Calculated properties

* MoReSe4 in #12, two-dimensional (2D) nanosheet, 1L: DFT (PBE) work function 4.28 eV
* SnSb2Te4, neutral Te-site vacancy (V_Te) (6-fold site) in a sheet, 28-atom supercell: PBE+D3 (remark: doubtful) EA 4.12 eV
* FeCoNi in #44, (0 1 0) surface plane, 7.0-Å-thick slab: DFT (PBEsol) work function 4.73 eV
* Sc2VN3 in #164, Cd replacing vanadium (Cd_V), 1 out of 4: optB88-vdW (remark: doubtful: it includes the strain energy of another functional's geometry) substitution energy 4.62 eV
* caustic soda, two-dimensional (2D) nanosheet: revTPSS ionization potential 5.06 eV
* brucite-type H2CoO2, two-dimensional (2D) nanosheet, 3-layer-thick film: rev-vdW-DF2 thickness d from the bottommost to the topmost atom 13.34 angstrom, mean spacing of neighbouring layers 4.623 angstrom
* diantimony tritelluride, neutral Te-on-Sb antisite defect (Te_Sb) in a sheet, 35-atom supercell: HSE06 hybrid DFT (remark: doubtful) work function 4.41 eV
* NaSb in #14, neutral Na-on-Sb antisite defect (Na_Sb) (site 2 of 2), 32-atom supercell: r2SCAN meta-GGA avg. 1NN radial relaxation around the defect (+ outward, − inward) 0.170 angstrom, maximum change in position of a host atom 0.500 angstrom
* Sc2InGaO6 in #8: r²SCAN+D3(BJ)-ATM calculated widest band gap in the vicinity of the Fermi level 4.137 eV, calculated electronic gap between occupied and empty levels 4.137 eV
* HfSSe in Cm, sheet, 2 layers: r²SCAN+D3(BJ) mean nearest-neighbour distance 2.573 angstrom, thickness d from the bottommost to the topmost atom 9.309 angstrom, mean spacing of neighbouring layers 6.120 angstrom
* Mg2Hg in #62: DFT (PBEsol) a-axis length 6.116 angstrom, cell length b 4.615 angstrom, c lattice constant 8.802 angstrom, crystallographic density Dx 6.662 g/cc, mean nearest-neighbour distance 2.878 angstrom, minimum distance between any two atoms 2.860 angstrom [lab value: a = 6.219, b = 4.617, c = 8.799 Å (diffraction, on the paper's own axes)]
* MoReS2Te2 in Imm2, N substituting for S (next to 2 Mo and 1 Re), 1 in 8: DFT (PBEsol) electronic DOS in a window of about ±0.4 eV centered on the Fermi energy 0.426 states/eV per atom